First-principles data

Mg5ZnO6 (space group Cmmm) by DFT-PBEsol => unit-cell parameter a 4.221 angstrom, b 12.67 angstrom, lattice constant c 4.221 angstrom, density 4.163 g/cc, mean nearest-neighbour (NN) spacing 2.102 angstrom, minimum first-shell distance around Mg 2.094 angstrom
scandium aluminate (space group R3c) by DFT (LDA) => unit-cell parameter a 5.025 angstrom, lattice constant c 13.02 angstrom, density 4.198 g/cc, mean nearest-neighbour (NN) spacing 1.897 angstrom, minimum first-shell distance around O 1.862 angstrom, longest O–X distance (X = first-shell neighbor) 2.174 angstrom [experiment: ScAlO3 (perovskite, Pnma): density = 4.28 g/cm³]
tetragonal dimolybdenum boride (space group I4/mcm) by DFT (r2SCAN) => unit-cell parameter a 5.545 angstrom, lattice constant c 4.755 angstrom, density 9.209 g/cc, mean nearest-neighbour (NN) spacing 2.378 angstrom [experiment: a = 5.543 Å (tetragonal), density = 9.26 g/cm³ (tetragonal)]
L10 NiFe (space group P4/mmm), -0.5% biaxial strain in the (001) plane by DFT-PBE => unit-cell parameter a 2.502 angstrom, lattice constant c 3.593 angstrom, density 8.456 g/cc, mean nearest-neighbour (NN) spacing 2.502 angstrom, minimum first-shell distance around Ni 2.502 angstrom, longest Ni–X distance (X = first-shell neighbor) 2.521 angstrom [experiment: unstrained NiFe (P4/mmm): a = 2.533, c = 3.582 Å (diffraction); unstrained NiFe (tetrataenite, P4/mmm): density = 8.275 g/cm³ (calculated from cell)]
In2AlSb3 (space group P3m1) by DFT (r2SCAN) => unit-cell parameter a 4.546 angstrom, lattice constant c 11.15 angstrom, density 5.177 g/cc, mean nearest-neighbour (NN) spacing 2.753 angstrom
perovskite potassium tantalate by DFT-PBEsol => unit-cell parameter a 3.990 angstrom, density 7.006 g/cc, mean nearest-neighbour (NN) spacing 2.160 angstrom, minimum first-shell distance around Ta 1.995 angstrom, longest Ta–X distance (X = first-shell neighbor) 1.995 angstrom [experiment: a = 3.989 Å (single crystal), density = 7.015 g/cm³ (cubic, single crystal)]
MnAu (space group C2/m) by DFT-PBEsol => unit-cell parameter a 4.837 angstrom, b 2.933 angstrom, lattice constant c 4.687 angstrom, density 13.40 g/cc, mean nearest-neighbour (NN) spacing 2.728 angstrom, conventional-cell β 110.1 °
In3PAsSb (space group Cm), -3.6% biaxial strain in the (001) plane by DFT-PBE => unit-cell parameter a 14.13 angstrom, b 4.270 angstrom, lattice constant c 12.86 angstrom, density 5.388 g/cc, mean nearest-neighbour (NN) spacing 2.624 angstrom, minimum first-shell distance around P 2.549 angstrom
PrNiGe (space group Pnma) by DFT-PBE => unit-cell parameter a 7.315 angstrom, b 4.381 angstrom, lattice constant c 7.311 angstrom
CoPt3GeSi3 (space group Pm), +0.75% uniaxial strain along [100] by DFT-PBE => unit-cell parameter a 5.545 angstrom, b 3.552 angstrom, lattice constant c 6.002 angstrom, density 11.25 g/cc, mean nearest-neighbour (NN) spacing 2.403 angstrom, minimum first-shell distance around Ge 2.442 angstrom
Sc6GaN7 (space group Immm), +0.5% biaxial strain in the (100) plane by DFT-PBEsol => unit-cell parameter a 3.135 angstrom, b 4.489 angstrom, lattice constant c 22.00 angstrom, density 4.694 g/cc, mean nearest-neighbour (NN) spacing 2.210 angstrom, minimum first-shell distance around N 2.175 angstrom
α-cristobalite silica (space group P4_12_12) by DFT-PBEsol => unit-cell parameter a 5.047 angstrom, lattice constant c 7.038 angstrom, density 2.226 g/cc, mean nearest-neighbour (NN) spacing 1.620 angstrom, minimum first-shell distance around O 1.620 angstrom, longest O–X distance (X = first-shell neighbor) 1.620 angstrom [experiment: a = 4.97, c = 6.93 Å (α-cristobalite, 298 K), density = 2.26 g/cm³ (cristobalite, X-ray density, phase in fly ash sintered at 1200 C, X-ray diffraction)]
GaAlPSb (space group Pmm2) by DFT-PBEsol => unit-cell parameter a 4.087 angstrom, b 4.093 angstrom, lattice constant c 5.806 angstrom, density 4.264 g/cc, mean nearest-neighbour (NN) spacing 2.462 angstrom
Cr3Os5B2 (space group P4/mbm) by DFT-PBE => unit-cell parameter a 9.248 angstrom, lattice constant c 2.902 angstrom
In5AlPSb5 (space group Cm), +1% uniaxial strain along [100] by DFT (LDA) => unit-cell parameter a 19.57 angstrom, b 4.442 angstrom, lattice constant c 8.893 angstrom, density 5.480 g/cc, mean nearest-neighbour (NN) spacing 2.669 angstrom, minimum first-shell distance around P 2.556 angstrom
NiAgIn4 (space group I422) by DFT-PBE => unit-cell parameter a 6.791 angstrom, lattice constant c 5.475 angstrom, density 8.231 g/cc, mean nearest-neighbour (NN) spacing 2.842 angstrom, minimum first-shell distance around In 2.894 angstrom, longest In–X distance (X = first-shell neighbor) 3.606 angstrom